formula, symmetry, experiment, functional, remark, result
Li2V5O7, P-1, -, DFT (r2SCAN), -, largest atomic magnetic moment 1.88 μ_B; saturation magnetization 0.00 T; min(E_non-FM) − EFM -271 meV per magnetic atom
RbMo3As3, P63/m, -, DFT (r2SCAN), the magnetic order is undecided, largest atomic magnetic moment 0.09 μ_B; saturation magnetization 0.03 T; unsigned degree of spin polarisation at EF 4 %; min(E_non-FM) − EFM 1 meV per magnetic atom
CaCoSi2O6, C2/c, "ordered moment 3.3 μB (for Co, neutron powder diffraction)", PBE+U, -, largest atomic magnetic moment 2.60 μ_B; saturation magnetization 0.00 T; min(E_non-FM) − EFM -2 meV per magnetic atom
YRu2O6, P-31m, -, DFT (r2SCAN), -, largest atomic magnetic moment 1.34 μ_B; saturation magnetization 0.00 T; min(E_non-FM) − EFM -13 meV per magnetic atom
EuNiGe, P21/c, -, DFT (r2SCAN), -, largest atomic magnetic moment 6.72 μ_B; saturation magnetization 1.33 T; unsigned degree of spin polarisation at EF 59 %; min(E_non-FM) − EFM 8 meV per magnetic atom
BaSr2Fe2N4, Immm, -, DFT (r2SCAN), -, largest atomic magnetic moment 1.76 μ_B; saturation magnetization 0.00 T; min(E_non-FM) − EFM -321 meV per magnetic atom
Li3Ni2RuO6, C2, -, r2SCAN+U, -, largest atomic magnetic moment 1.67 μ_B; saturation magnetization 0.00 T; min(E_non-FM) − EFM -39 meV per magnetic atom
MnAlSb2O6, P1, -, r2SCAN+rVV10, -, largest atomic magnetic moment 3.22 μ_B; saturation magnetization 0.00 T; min(E_non-FM) − EFM -15 meV per magnetic atom
Ag3Cu2F7, Cmmm, -, DFT (r2SCAN), -, largest atomic magnetic moment 0.72 μ_B; saturation magnetization 0.00 T; min(E_non-FM) − EFM -85.8 meV per magnetic atom
betaII-Li2MnSiO4, -, -, r2SCAN+U, -, largest atomic magnetic moment 4.08 μ_B; saturation magnetization 0.00 T; min(E_non-FM) − EFM -5 meV per magnetic atom
LiCoGe2O6, P1, -, r2SCAN+U, -, largest atomic magnetic moment 2.96 μ_B; saturation magnetization 0.00 T; min(E_non-FM) − EFM -10 meV per magnetic atom
Sr4Mn4O11, Amm2, -, DFT-PBEsol, -, largest atomic magnetic moment 2.50 μ_B; saturation magnetization 0.00 T; min(E_non-FM) − EFM -254 meV per magnetic atom
Y5Mn2O12, C2/m, -, DFT-PBE, -, largest atomic magnetic moment 2.13 μ_B; saturation magnetization 0.24 T; unsigned degree of spin polarisation at EF 100 %; min(E_non-FM) − EFM 2 meV per magnetic atom
FeCoRh2, Fm-3m, -, DFT (r2SCAN), -, largest atomic magnetic moment 3.34 μ_B; saturation magnetization 1.67 T; unsigned degree of spin polarisation at EF 77 %; min(E_non-FM) − EFM 187 meV per magnetic atom
MgNiFeO4, C2/m, -, r2SCAN+U, the magnetic order is undecided, largest atomic magnetic moment 3.98 μ_B; saturation magnetization 0.79 T; unsigned degree of spin polarisation at EF 50 %; min(E_non-FM) − EFM -0.8 meV per magnetic atom
MnVO4, Cc, -, r2SCAN+U, -, largest atomic magnetic moment 3.29 μ_B; saturation magnetization 0.74 T; min(E_non-FM) − EFM 1.7 meV per magnetic atom
LiFeSe2, P3m1, -, DFT (r2SCAN), -, largest atomic magnetic moment 3.51 μ_B; saturation magnetization 0.00 T; min(E_non-FM) − EFM -229.5 meV per magnetic atom
K3NiO4, I-42m, -, DFT (r2SCAN), -, largest atomic magnetic moment 2.14 μ_B; saturation magnetization 0.39 T; min(E_non-FM) − EFM 2 meV per magnetic atom
VH2, P6_3/mmc, -, DFT (r2SCAN), -, largest atomic magnetic moment 0.77 μ_B; saturation magnetization 0.00 T; unsigned degree of spin polarisation at EF 0.0 %
NiTa3O8, Amm2, -, DFT-PBE, -, largest atomic magnetic moment 0.92 μ_B; saturation magnetization 0.08 T; unsigned degree of spin polarisation at EF 96 %; min(E_non-FM) − EFM 1 meV per magnetic atom
Ni3Se2S, Cmcm, -, DFT (r2SCAN), -, largest atomic magnetic moment 1.16 μ_B; saturation magnetization 0.00 T
XA-type Ti2MnAl, -, -, DFT-PBEsol, -, largest atomic magnetic moment 2.11 μ_B; saturation magnetization 0.00 T; unsigned degree of spin polarisation at EF 99 %
MnZn2As2, P-3m1, -, DFT-PBE, -, largest atomic magnetic moment 4.15 μ_B; saturation magnetization 0.00 T; unsigned degree of spin polarisation at EF 0.0 %; min(E_non-FM) − EFM -60 meV per magnetic atom
CoVO3F, P21/m, -, r2SCAN+U, -, largest atomic magnetic moment 2.59 μ_B; saturation magnetization 0.00 T; min(E_non-FM) − EFM -1.4 meV per magnetic atom
KFeS2, C2/c, "ordered moment 2.43 μB (powder, for Fe, neutron diffraction)", hybrid DFT (HSE06), -, largest atomic magnetic moment 3.62 μ_B; saturation magnetization 0.00 T
L11 NiCu, R-3m, -, DFT (r2SCAN), the magnetic order is undecided, largest atomic magnetic moment 0.45 μ_B; saturation magnetization 0.00 T; unsigned degree of spin polarisation at EF 0.0 %; min(E_non-FM) − EFM -3 meV per magnetic atom
Ba2VO2(PO4), Cmcm, -, r2SCAN+U, -, largest atomic magnetic moment 1.54 μ_B; saturation magnetization 0.00 T; min(E_non-FM) − EFM -10 meV per magnetic atom
VSO4, Cmcm, -, r2SCAN+U, -, largest atomic magnetic moment 2.27 μ_B; saturation magnetization 0.00 T; min(E_non-FM) − EFM -31.1 meV per magnetic atom
CrVO4, Cc, "CrVO4 (CrVO4 type, Cmcm): ordered moment 2.1 μB (for Cr, neutron diffraction)", DFT-PBE, -, largest atomic magnetic moment 2.04 μ_B; saturation magnetization 0.00 T; min(E_non-FM) − EFM -6.1 meV per magnetic atom
Y2MnFe2Si5, P4/mnc, -, DFT-PBEsol, -, largest atomic magnetic moment 1.20 μ_B; saturation magnetization 0.09 T; unsigned degree of spin polarisation at EF 17 %; min(E_non-FM) − EFM 8 meV per magnetic atom
RbMn4P3, P4/mmm, -, r2SCAN+rVV10, -, largest atomic magnetic moment 3.71 μ_B; saturation magnetization 0.00 T; min(E_non-FM) − EFM -271.7 meV per magnetic atom
BaLa2CoS5, I4/mcm, -, DFT (r2SCAN), -, largest atomic magnetic moment 2.26 μ_B; saturation magnetization 0.00 T; min(E_non-FM) − EFM -12 meV per magnetic atom